{"compound": "trigonal Sn4SSe7", "space_group": "P3m1", "method": "rev-vdW-DF2", "formation energy [eV per atom]": -0.36}
{"compound": "hexagonal GaTi2", "space_group": "P6_3/mmc", "method": "PBEsol", "density of states within about 0.2 eV of the Fermi level [states/eV per atom]": 1.152}
{"compound": "tetragonal Zr3HfO8", "space_group": "I-42m", "method": "PBEsol", "lattice constant a [Å]": 5.060, "lattice constant c [Å]": 10.33, "density [g/cm³]": 7.284, "mean distance to the nearest neighbour [Å]": 2.068}
{"compound": "monoclinic Zn7MgO8", "space_group": "C2/m", "system": "-1% biaxial strain in the (001) plane", "method": "PET-OMAD-S (machine-learned potential)", "volume [Å³ per atom]": 9.6}
{"compound": "rhombohedral Ga4Br7", "space_group": "R-3m", "method": "r2SCAN", "formation energy [eV per atom]": -0.86}
{"compound": "cubic Sc4ZnMgO8", "space_group": "F-43m", "method": "SevenNet-0 (machine-learned potential)", "longitudinal speed of sound in a polycrystal [km/s]": 7.635, "transverse speed of sound in a polycrystal [km/s]": 4.044, "elastic Debye temperature [K]": 583.5}
{"compound": "trigonal AlB2P3", "space_group": "P3m1", "method": "PBE", "volume [Å³ per atom]": 14.5}
{"compound": "tetragonal Al5Rh4Ru", "space_group": "P4/m", "method": "PBEsol", "formation energy [eV per atom]": -1.04}
{"compound": "cubic La3BePS4", "space_group": "P-43m", "system": "-1% biaxial strain in the (001) plane", "method": "PET-OMAD-S (machine-learned potential)", "volume [Å³ per atom]": 24.6}
{"compound": "tetragonal WGeSi", "space_group": "I4mm", "system": "+0.75% biaxial strain in the (001) plane", "method": "SevenNet-l3i5 (machine-learned potential)", "energy relative to the unstrained cell [meV/atom]": 2.457, "mean in-plane stress, positive in tension [GPa]": 3.558}
{"compound": "ReVSe2S2", "system": "2D sheet, -0.5% uniaxial strain in its plane, at right angles to a shortest lattice vector", "method": "PBE", "remark": "doubtful", "electron affinity [eV]": 4.26}
{"compound": "orthorhombic NiPtS2", "space_group": "Pmmm", "system": "+3% biaxial strain in the (001) plane, other dimensions held", "method": "PBE", "remark": "doubtful", "density of states within about 0.2 eV of the Fermi level [states/eV per atom]": 0.266, "mean Fermi velocity [10⁵ m/s]": 2.158}
{"compound": "rhombohedral AlLiTe2", "space_group": "R3m", "method": "PBE+D3(BJ)", "elastic constant C13 [GPa]": 17.06, "elastic constant C33 [GPa]": 51.38, "elastic constant C44 [GPa]": 12.34}
{"compound": "hexagonal Ga2La", "space_group": "P6/mmm", "system": "+1% biaxial strain in the (0001) plane", "method": "PET-OMat-S (machine-learned potential)", "volume [Å³ per atom]": 24.4, "experiment": "unstrained Ga2La (P6/mmm): volume = 23.72 Å³/atom (293 K, diffraction)"}
{"compound": "trigonal AlGaInN3", "space_group": "P3m1", "method": "PBEsol", "shear modulus (Hill average) [GPa]": 82.20, "Young's modulus (Hill average) [GPa]": 212.1, "elastic constant C11 [GPa]": 295.8, "elastic constant C12 [GPa]": 104.7, "elastic constant C13 [GPa]": 88.90}
{"compound": "orthorhombic TiHfBa2O6", "space_group": "Pmm2", "method": "PET-OMAD-S (machine-learned potential)", "volume [Å³ per atom]": 13.6}